formula; space group; system; theory; remark; result; lab value
GaSbP2; P-4m2; -; PBE+D3(BJ); -; "density of states within about 0.2 eV of the Fermi level 0.487 states/eV per atom; mean Fermi velocity 5.401 10⁵ m/s"; -
W2VCN2; P3m1, trigonal; -; rSCAN; -; density of states within about 0.2 eV of the Fermi level 0.330 states/eV per atom; -
Ga4Al3N4Sb3; Cm; -; LDA; doubtful: it includes the strain energy of another functional's geometry; formation energy -0.40 eV per atom; -
Mg2Bi; P6/mmm; -; PET-OMat-S (machine-learned potential); without LO-TO splitting; highest zone-center phonon frequency 227 cm⁻¹; -
cubic boron arsenide; F-43m, cubic; -2.4% biaxial strain in the (001) plane; GFN1-xTB (tight binding); -; volume 12.6 Å³ per atom; unstrained BAs (F-43m): volume = 13.63 Å³/atom (diffraction)
ordered Ge0.5Si0.5SSe; P1, triclinic; P1 order with 67% unlike pairs; LDA; -; "density 3.869 g/cm³; mean distance to the nearest neighbour 2.194 Å"; -
Zr2SrPbO6; Amm2, orthorhombic; -; PBE; -; formation energy -2.87 eV per atom; -
LuAlO3; P3m1, trigonal; -; revPBE; -; volume 12.5 Å³ per atom; -
TiSF2; P4/mmm, tetragonal; -; HSE06; -; calculated band gap 0.67 eV; -
Pb2SnSe3; P-3m1; -; PET-OMat-S (machine-learned potential); -; bulk modulus 45 GPa; -
K2Ag2SeTe; P4mm; +0.8% uniaxial strain along [001]; PET-OMat-S+D3(BJ) (machine-learned potential); without LO-TO splitting; highest zone-center phonon frequency 148 cm⁻¹; -
Au5Ba; P6/mmm, hexagonal; -; PBEsol; -; formation energy -0.41 eV per atom; -
InSc3BN5; R3m, rhombohedral; -; PBEsol; -; hole mass (harmonic mean over directions) 0.616 m_e; -
BaLaAl2Ge2; Pmm2; -; PET-MAD-S 1.6 (machine-learned potential); -; formation energy -0.65 eV per atom; -
Bi2Ag2Au; Cmce, orthorhombic; +1.2% biaxial strain in the (100) plane; PET-OMAD-S (machine-learned potential); -; "energy relative to the unstrained cell 2.051 meV/atom; mean in-plane stress, positive in tension 1.141 GPa"; -
body-centered tetragonal indium; -; at 3 GPa; RPBE; -; volume 26.2 Å³ per atom; In (I4/mmm) at ambient pressure: volume = 26.02 Å³/atom (diffraction)
ReMoS4; P-6m2, hexagonal; -; r2SCAN; doubtful: it includes the strain energy of another functional's geometry; formation energy -0.65 eV per atom; -
W2S3Se; Cm; -; PBE+D3(BJ); -; "density 8.353 g/cm³; mean distance to the nearest neighbour 2.430 Å"; -
SrInH3; Pm-3m, cubic; on the lattice of LiSrH3; PBEsol; -; lowest optical phonon at the zone centre (negative if imaginary) -307.8 cm⁻¹; -
ordered In0.5Ga0.5P0.5Sb0.5; Pmm2, orthorhombic; -; PBEsol+D3(BJ); -; formation energy -0.07 eV per atom; -
C15 Ni2Sc; -; -; PBEsol; -; "density 6.824 g/cm³; mean distance to the nearest neighbour 2.547 Å; lattice constant a 6.812 Å; mean distance from the Ni site to its 6 nearest neighbours 2.408 Å"; a = 6.906 Å (diffraction)
ordered Hf0.5Zr0.5O2; P21212, orthorhombic; -; r2SCAN; -; volume 12.3 Å³ per atom; -
Al2Ga2GeO8; C2/m, monoclinic; +1% uniaxial strain along [010], other dimensions held; PBEsol; -; mean electron effective mass 0.33 electron masses; -
ordered Mg0.5Cd0.5Ca4Se5; P3m1, trigonal; -; PBEsol; -; volume 30.0 Å³ per atom; -